Crystal, Symmetry, System, Theory, Remark, Result, measured
InLu2Se, "R-3m, No. 166", same cell size and shape as Sc2InSe, DFT-PBEsol, -, "average DOS within approximately ±0.2 eV of the Fermi level 0.419 states/eV per atom; ⟨vF⟩ 5.265 10⁵ m/s; unscreened plasma energy averaged over polarisation directions 4.188 eV; in-plane Drude plasma frequency 4.331 eV; bare c-axis plasma frequency ωp,c 3.887 eV; bulk resistivity × MFP, directional mean 17.45 10⁻¹⁶ Ω m²", -
Si6VW2, "C222, No. 21", -, DFT-PBEsol, -, softest optical mode frequency at q = 0 (negative if unstable) 151.3 cm-1; electron-phonon coupling constant λ 0.210; electronic mean free path ℓ at 300 K 9.456 nm, -
CoFe2, "Fd-3m, No. 227", same cell size and shape as Fe2Pd, DFT-PBEsol, -, average DOS within approximately ±0.2 eV of the Fermi level 1.423 states/eV per atom; spin polarization near the Fermi level -54.96 %; maximum spin magnetic moment on a single atom 2.117 μ_B, -
ordered Sn0.5Si0.5O2, "P2/c, No. 13", -, DFT-PBEsol, doubtful, harmonic mean of the directional hole effective masses 1.949 m₀, -
CuLaPdZn, "R3m, No. 160", -1.2% (11-20) biaxial strain, r2SCAN+D3(BJ)-ATM+SOC, -, mean atomic volume 20 A^3/atom, -
CsRbCdCa2O4, Cm, -, AM05, -, computed bandgap energy 1.7 eV, -
Al8NiPt3, "Pm-3m, No. 221", -, DFT (LDA), -, ΔHf -0.8 eV atom⁻¹, -
Al5AsP2Sb2, "R3m, No. 160", -3% (0001) biaxial strain, HISS+SOC, -, computed bandgap energy 0.4 eV, -
CaAsS3, R-3, -, SCAN, -, me* 0.79 m₀, -
PdScSn, "P6_3mc, No. 186", -, PET-MAD-S 1.6 (machine-learned potential), -, C44 40.95 GPa; νH 0.313; longitudinal sound speed in the polycrystalline material 4.279 km/s; vt (polycrystal) 2.232 km/s; ΘD (elastic) 273.9 K, -
BaMgO8S2, "R-3, No. 148", +1.2% (10-10) biaxial strain, r2SCAN+D3(BJ)-ATM, -, computed bandgap energy 6.9 eV, -
BiLu2Te, "R-3m, No. 166", -, hybrid DFT (HSE06), -, mean atomic volume 29 A^3/atom, -
TaNbCN, Pmm2, on the lattice of TaWCN, DFT-PBEsol, -, electron-phonon coupling constant λ 0.383; electronic mean free path ℓ at 300 K 6.368 nm, -
AuGaLaZn2, "I-4m2, No. 119", -, DFT (r2SCAN), -, average DOS within approximately ±0.2 eV of the Fermi level 0.676 states/eV per atom, -
AuGaSe2, "P4_2/m, No. 84", -1% (110) biaxial strain, SCAN0, -, computed bandgap energy 4.3 eV, -
Au2Ba4OS7Sr, "Cm, No. 8", +1.5% (100) biaxial strain, RS-DDH, -, computed bandgap energy 1.4 eV, -
V2AlC, R-3m, -, PET-OMat-S (machine-learned potential), -, incompressibility 152 GPa, "V2AlC (P63/mmc): bulk modulus 152 GPa (polycrystal, ultrasonic speeds of sound)"
Ga5AlP4As2, Pmm2, -, PET-OMat-S (machine-learned potential), -, ΔHf -0.4 eV atom⁻¹, -
ordered CdSe0.2Te0.8, "R3m, No. 160", -3% (0001) biaxial strain, DFT (r2SCAN), without LO-TO splitting, top zone-centre optical mode 190 cm-1, -
Sc3ZnAl2, P4/mmm, -, optPBE-vdW, -, ΔHf -0.5 eV atom⁻¹, -
MgS4SbZn2, "I-42m, No. 121", -, DFT-PBEsol, -, average DOS within approximately ±0.2 eV of the Fermi level 0.703 states/eV per atom, -
MgSiF6, Fm-3m, -, DFT (LDA), -, me* 0.56 m₀, -
RuTa2, "I4/mmm, No. 139", -, r2SCAN+SOC, doubtful: it includes the strain energy of another functional's geometry, ΔHf -0.3 eV atom⁻¹, -
AlIn2MgSr, "I-4m2, No. 119", -, DFT (LDA), -, computed bandgap energy 0.0 eV, -
Ca3Pt6SrZn2, "R3m, No. 160", -, DFT (r2SCAN), -, average DOS within approximately ±0.4 eV of the Fermi level 0.341 states/eV per atom; largest normal-mode wavenumber at the simulation cell's Brillouin-zone center 239.1 cm-1; enthalpy of mixing ΔH_mix from the R-3m end members Ca2Pt3Zn and Sr2Pt3Zn 4.559 meV/atom, -
ordered GeSe0.5Te0.5, "R-3m, No. 166", -, PET-OMAD-S (machine-learned potential), -, ΔHf -0.2 eV atom⁻¹, -
LuNbSe4, "C2/c, No. 15", -, N12, -, mean atomic volume 23 A^3/atom, -
AuGaTe2, "I-42d, No. 122", -, DFT (r2SCAN), -, mean atomic volume 30 A^3/atom, -
AlSSi, "R-3m, No. 166", -, rev-vdW-DF2, -, mean atomic volume 22 A^3/atom, -
O6PbRaS, "P312, No. 149", -, hybrid DFT (HSE06), -, computed minimum direct band gap 3.052 eV, -
In3GaS4, R3m, on the lattice of In3GaSe4, HSE06+D3(BJ), -, computed minimum direct band gap 1.268 eV, -
Mo5Ta, "Cmmm, No. 65", -, DFT (r2SCAN), -, average DOS within approximately ±0.2 eV of the Fermi level 0.472 states/eV per atom, -